Computed values

hexagonal La3TiSb5 (space group P6_3/mcm) was studied in r²SCAN (remark: without dispersion, so weakly bound layers or chains may lie too far apart), where its lattice parameter a equals 9.606 Å and its lattice parameter c equals 6.332 Å. Measurements on it find a = 9.532 Å (295 K, powder X-ray diffraction). Within r2SCAN+rVV10, K adatom on free-standing graphene with a tetravacancy (one C and its three nearest neighbours removed) (transition state for permeation through the layer) is found to have an out-of-plane distance from the centre plane of the sheet of 0.00 Å, an atoms-in-molecules (AIM) charge on K of 0.76 e, a shortest K-C distance of 2.39 Å and a distortion energy of the sheet of 0.73 eV. Within ωB97X-D3(BJ), gaseous HfCl4(PH3)⁺ (doublet, cation of: tetrachloro(phosphine)hafnium) is found to have a widest Cl–Hf–P angle of 179 °. Within transition-state theory on optB88-vdW//r2SCAN+rVV10, the reaction [C2H2N3]* + MoCl5 → Cl* + [C2H2N3]MoCl4 at a full inhibitor layer of 1,2,4-triazole (bound by triazole + OH* → C2H2N3* + H2O; 3.4 per nm²) on a-SiO2 slab with 4.1 surface OH per nm² (1.45 nm² surface unit cell, gas-phase pressure of 10 Pa) (remark: not checked against measurements; one patch of a glass that a learned potential made; the slab has a lower form; with estimated vibrations) is found to have a common logarithm of the net per-site reaction rate in s⁻¹ at 250 °C, competition from other reactions ignored of 0.6, a common logarithm of the net per-site reaction rate in s⁻¹ at 400 °C, competition from other reactions ignored of 0.5 and a common logarithm of the net per-site reaction rate in s⁻¹ at 550 °C, competition from other reactions ignored of 0.1. Within RPBE on r2SCAN geometries, a platinum dopant on a carbon site in cubic TaC (space group Fm-3m) (chemical potentials bounded by the elemental phases or spontaneous vacancy formation, competing compounds not considered) (remark: not checked against measurements) is found to have a Pt impurity formation energy in the Ta-rich limit, referenced to bulk Pt of 3.62 eV and a Pt impurity formation energy in the C-rich limit, referenced to bulk Pt of 4.03 eV. Within rev-vdW-DF2, an ordered monolayer of the amine C8H19N (R-NH2 → RNH2*, R = octyl) on bare Cu(100) substrate (molecular coverage 4.51 nm⁻², 2 per periodic cell) (remark: not checked against measurements) is found to have a work function of the surface without the monolayer of 4.81 eV. Within RPBE, a single Ru adatom on Co(0001) with In in a quarter of its top layer (remark: the adatom is metastable, as it's lower once it enters or rearranges the surface; the added element's arrangement is assumed) is found to have an energy change upon incorporation by exchange with a surface atom of 0.003 eV. Within HSE06 on r2SCAN geometries, an H atom (neighbours Ga at 1.82 Å (which has 4 O), In at 1.86 Å (5 O); nearest O at 2.20 and 2.41 Å) at interstitial H (charge -1; as H on metal; nearest metals Ga at 1.8 Å, In at 1.9 Å, Ga at 2.8 Å, In at 3.1 Å and In at 3.3 Å) in amorphous In-Ga-Zn oxide (In:Ga:Zn = 2:2:1) (remark: such values missed their lab check, which had only other elements; a learned potential made the glass; usually not the lowest form at this charge) is found to have an electric quadrupole coupling constant C_Q of the ²H nucleus of 0.044 MHz and a quadrupolar asymmetry parameter ηQ of 0.51. the gas-phase dissociation Me2NNH2⁺ → CH3NNH2 + CH3⁺ (parent molecule: 1,1-dimethylhydrazine) was studied in ωB97M-V//ωB97X-D3(BJ) (remark: not checked against measurements), where its 0 K dissociation energy equals 5.24 eV. Ni on Si's site in 4H-SiC (space group P63mc) (4H polytype, charge +1, spin 1/2, on the hexagonal site of Si, about Cs symmetry, nucleus: Si with 4 C at 1.87 to 1.89 Å, 3.13 Å from the atom with the most spin, mean of 2 alike) was studied in DD-PBE0 on HSE06 geometries, where its net spin within the atom's Voronoi cell equals 0.014 electrons. Within r2SCAN+rVV10, one CH4 molecule on free-standing graphene with a six-atom hole (one ring) whose 6 rim atoms each carry one H (remark: r2SCAN+rVV10 missed its lab check on the few such cases measured) is found to have a permeation TS energy (gas-phase reference) of 2.75 eV, an Ead at the equilibrium physisorption distance (negative means bound) of -0.173 eV and a permeation barrier height E(TS) − E(physisorbed) of 2.92 eV. the Zr–Pb pair (neutral atoms, isolated) (lowest state found, φ defined by V(r) = (Z_1Z_2e²/4πε_0r)φ(r)) was studied in scalar-relativistic r2SCAN (remark: not checked against measurements; r2SCAN's free Zr atom has a configuration that isn't the lowest in CCSD(T); lacks spin-orbit coupling, which matters here), where its ratio of the interatomic potential to the unscreened nuclear Coulomb repulsion at 1.1 Å equals 0.00441, its ratio of the interatomic potential to the unscreened nuclear Coulomb repulsion at 1.2 Å equals 0.00321, its ratio of the interatomic potential to the unscreened nuclear Coulomb repulsion at 1.3 Å equals 0.00236, its ratio of the interatomic potential to the unscreened nuclear Coulomb repulsion at 1.4 Å equals 0.00173, its ratio of the interatomic potential to the unscreened nuclear Coulomb repulsion at 1.5 Å equals 0.00125 and its ratio of the interatomic potential to the unscreened nuclear Coulomb repulsion at 1.6 Å equals 0.000892. A Zn atom (bonded to 4 O; 3.43 Å from the defect) at an O vacancy holding two H (charge 0; as two H on metals; the missing O was bonded to 2 Ga and 1 Zn; nearest metals Ga at 1.7 Å, Ga at 1.9 Å, Zn at 3.4 Å, In at 3.9 Å and Ga at 4.1 Å) in low-density amorphous InGaZnO4 (5.24 g/cm³) was studied in HSE06 on r2SCAN geometries (remark: such values missed their lab check; a learned potential made the glass), where its QCC C_Q for Zn-67 equals 28.9 MHz. Within rev-vdW-DF2//r2SCAN+rVV10, the removal of one surface atom as H2O(g) on w-ZnO(10-10) (wurtzite) following HCl adsorption on the clean surface to θ = 3.0 nm⁻² (surface area of 1.34 nm² per cell) (remark: not checked against measurements; an upper bound) is found to have an energy required for removal at the least strongly held site found, any ligands being taken from the surface of 2.01 eV. an isolated pair of neutral Si and In atoms (lowest electronic state found, relative to the separate atoms) was studied in scalar-relativistic CCSD(T) (remark: not checked against measurements), where its energy relative to the separated atoms at R = 2.2 Å equals -1.359 eV. the step Mo(CH2CHCH2)* + H* ⟶ CH3CHCH2* + Mo* on the Mo(111) slab was studied in RPBE//rev-vdW-DF2 (remark: the saddle is only one stage's, and another may be higher; DFT didn't follow the whole path; the saddle is mainly another motion than the bond's breaking), where its E_act vs. separately adsorbed reactants equals 1.17 eV. Within optB88-vdW//rev-vdW-DF2, CH3CH2CH3 adsorbed on Al-terminated Al3Ta(110) (remark: the same calculation in rev-vdW-DF2 missed its lab check) is found to have a surface binding energy of the adsorbate, Eb (negative if bound) of -0.35 eV and a reaction energy of formation from gaseous CH4 and gaseous H2 of 0.98 eV. The reaction RuO4 → RuO4* (in which the surface's Si-N bond parts) at a full inhibitor layer of butylamine (bound by BuNH2 → C4H11N*; 1.7 per nm²) on amorphous Si3N4 film surface with NH2 and NH site densities of 4.3 and 4.3 nm⁻², respectively (A = 1.16 nm² per cell) was studied in rev-vdW-DF2//r2SCAN+rVV10 (remark: not checked against measurements; from a constrained structure, not a true saddle; its edge-sharing tetrahedra may be unusually reactive; one patch of a glass that a learned potential made; the adsorbed precursor is ionized, so this holds only at about one per cell; the slab has a lower form), where its ETS − EIS, with the adsorbed state as initial state (IS) equals 4.18 eV. Within CCSD(T)//ωB97X-D3(BJ), gas-phase negative ion formation via e⁻ + CHBr → CH + Br⁻ (remark: not checked against measurements; a ground state's spin is unsure; spin-contaminated) is found to have a thermodynamic threshold energy at 0 K of 0.01 eV. the intermediate in the aqueous cleavage of the Si-C bond of Si(OSiH3)3-CH3 (a cluster model of a low-k organosilicate) by two HF (3 further explicit waters, etchant at 1 mol/L, its parts already together, associative path; at this point: adduct) was studied in ωB97M-V/SMD//B3LYP-D4, where its Si-C Wiberg bond order (bond to the leaving group) equals 0.80, its IAO partial charge of the central Si equals 1.79 e, its intrinsic atomic orbital (IAO) charge of the departing carbon equals -0.90 e and its Wiberg bond index of the newly formed Si–F bond equals 0.44. Y-doped ferroelectric ZrO2 (Pca21, 6.25% cation substitution, 1.56% of O sites vacant for charge compensation) with dopants filling adjacent (001) cation planes one after another (Zr30Y2O63 cell at zero stress, coherent polarization reversal along the Pbcm pathway, O ions moving across the cation planes) was studied in r2SCAN+rVV10, where its mean anion displacement between the two polarization states, relative to the cations equals 0.775 Å and its average dynamical charge per anion along the switching path equals -1.99 e. Within r2SCAN-D4//ωB97X-D3(BJ), the gas-phase ion-pair formation e⁻ + SnMeI → SnI⁺ + CH3⁻ + e⁻ (remark: not checked against measurements) is found to have a thermodynamic threshold energy at 0 K of 9.28 eV. perovskite SrTiO3 with 1 Ti replaced by Ta and 1 O by N in a supercell of 4 formula units (stress-free P4 cell, most stable ordering found, pseudocubic frame with a ≤ b ≤ c, single-domain state at 0 K, strain held fixed) was studied in GGA-PBEsol (remark: the same calculation in r2SCAN+rVV10 missed its lab check; the cell is polar, so this may be a frozen ferroelectric's response; omits the quantum motion that keeps real SrTiO3 non-polar), where its mean zero-frequency dielectric permittivity ε(0) equals 181, its static κ along the a axis equals 231, its static dielectric tensor component εbb equals 231 and its static permittivity parallel to the c axis equals 81.5. The reaction O-H* + MoO2Cl2 → O-MoO2Cl* + HCl on amorphous HfO2 with 6.7 OH per nm² (1.19 nm² cell) was studied in rev-vdW-DF2//r2SCAN+rVV10 (remark: r2SCAN+rVV10 missed its lab check on barriers; a lower path may exist; one patch of a glass that a learned potential made), where its ETS − EIS, with the adsorbed state as initial state (IS) equals 0.70 eV and its ETS − E(separated reactants) equals -0.80 eV.